Calculated properties

HSE06 predicts that CuSeO3 (Pbca) has a largest magnitude of the magnetisation integrated over one Cu-centred atomic sphere of 0.76 μ_B. When CuSeO3 (P21/c) is measured, the ordered moment is 0.73 μB (for Cu, the larger of two copper sites' moments, at 1.5 K, by neutron diffraction, on a powder and a single crystal).
HSE06 predicts that Ni2Mn3Fe(PO4)6 (P1) has a largest magnitude of the magnetisation integrated over one Fe-centred atomic sphere of 4.04 μ_B, a largest magnitude of the magnetisation integrated over one Mn-centred atomic sphere of 3.29 μ_B and a largest magnitude of the magnetisation integrated over one Ni-centred atomic sphere of 1.76 μ_B.
HSE06 predicts that InV3O8 (P1) has a largest magnitude of the magnetisation integrated over one V-centred atomic sphere of 0.80 μ_B and a largest magnitude of the magnetisation integrated over one O-centred atomic sphere of 0.10 μ_B.
HSE06 gives MnO(SeO4) (C2/c) a largest magnitude of the magnetisation integrated over one Mn-centred atomic sphere of 2.35 μ_B.
HSE06 predicts that BaFe(BO3)2 (P-1) has a largest magnitude of the magnetisation integrated over one Fe-centred atomic sphere of 3.50 μ_B.
HSE06 gives TlMnBr3 (Pnma) a largest magnitude of the magnetisation integrated over one Mn-centred atomic sphere of 4.52 μ_B.
HSE06 predicts that AgNiO(AsO4) (P-1) has a largest magnitude of the magnetisation integrated over one Ni-centred atomic sphere of 1.20 μ_B, a largest magnitude of the magnetisation integrated over one Ag-centred atomic sphere of 0.47 μ_B and a largest magnitude of the magnetisation integrated over one O-centred atomic sphere of 0.15 μ_B.
HSE06 predicts that TiSbSe3 (Pnma) has a largest magnitude of the magnetisation integrated over one Ti-centred atomic sphere of 0.81 μ_B.
HSE06 predicts that NiAuF6 (R-3) has a largest magnitude of the magnetisation integrated over one Ni-centred atomic sphere of 1.69 μ_B, a largest magnitude of the magnetisation integrated over one Au-centred atomic sphere of 0.39 μ_B and a largest magnitude of the magnetisation integrated over one F-centred atomic sphere of 0.16 μ_B.
HSE06 gives Mg2FeWO6 (P1) a largest magnitude of the magnetisation integrated over one Fe-centred atomic sphere of 3.37 μ_B.
HSE06 predicts that CsMnIn2Br5 (I4/mcm) has a largest magnitude of the magnetisation integrated over one Mn-centred atomic sphere of 4.41 μ_B.
HSE06 predicts that CaNb3O8 (Cm) has a largest magnitude of the magnetisation integrated over one Nb-centred atomic sphere of 0.34 μ_B.
HSE06 gives C8H2Cu2O6 (R-3) a largest magnitude of the magnetisation integrated over one Cu-centred atomic sphere of 0.72 μ_B.
HSE06 gives Hg2MnCl6 (C2/m) a largest magnitude of the magnetisation integrated over one Mn-centred atomic sphere of 4.52 μ_B.
HSE06 gives Rb3Cd2MnCl9 (P-3m1) a largest magnitude of the magnetisation integrated over one Mn-centred atomic sphere of 4.47 μ_B.
HSE06 predicts that FeCoAlGe (P4mm) has a largest magnitude of the magnetisation integrated over one Co-centred atomic sphere of 0.98 μ_B and a largest magnitude of the magnetisation integrated over one Fe-centred atomic sphere of 0.31 μ_B.
HSE06 predicts that LiBiNiF6 (P4_2nm) has a largest magnitude of the magnetisation integrated over one Ni-centred atomic sphere of 1.76 μ_B.
HSE06 gives K3Ag2Zr4F23 (P2_1/c) a largest magnitude of the magnetisation integrated over one Ag-centred atomic sphere of 0.64 μ_B and a largest magnitude of the magnetisation integrated over one F-centred atomic sphere of 0.11 μ_B.
HSE06 gives PdAuS2 (R-3m) a largest magnitude of the magnetisation integrated over one Pd-centred atomic sphere of 0.50 μ_B.
HSE06 predicts that KAgYCl6 (C2) has a largest magnitude of the magnetisation integrated over one Ag-centred atomic sphere of 0.43 μ_B and a largest magnitude of the magnetisation integrated over one Cl-centred atomic sphere of 0.13 μ_B.
HSE06 predicts that Cs2LiRuH6 (P-3m1) has a largest magnitude of the magnetisation integrated over one Ru-centred atomic sphere of 0.52 μ_B.
HSE06 predicts that Fe2CrCl8 (Cm) has a largest magnitude of the magnetisation integrated over one Fe-centred atomic sphere of 3.89 μ_B, a largest magnitude of the magnetisation integrated over one Cr-centred atomic sphere of 2.75 μ_B and a largest magnitude of the magnetisation integrated over one Cl-centred atomic sphere of 0.22 μ_B.
HSE06 predicts that Cr4V2O9 (P-3c1) has a largest magnitude of the magnetisation integrated over one Cr-centred atomic sphere of 2.44 μ_B and a largest magnitude of the magnetisation integrated over one V-centred atomic sphere of 1.50 μ_B.
HSE06 gives KCuFeCl5 (C2/c) a largest magnitude of the magnetisation integrated over one Fe-centred atomic sphere of 3.55 μ_B, a largest magnitude of the magnetisation integrated over one Cu-centred atomic sphere of 0.61 μ_B and a largest magnitude of the magnetisation integrated over one Cl-centred atomic sphere of 0.12 μ_B.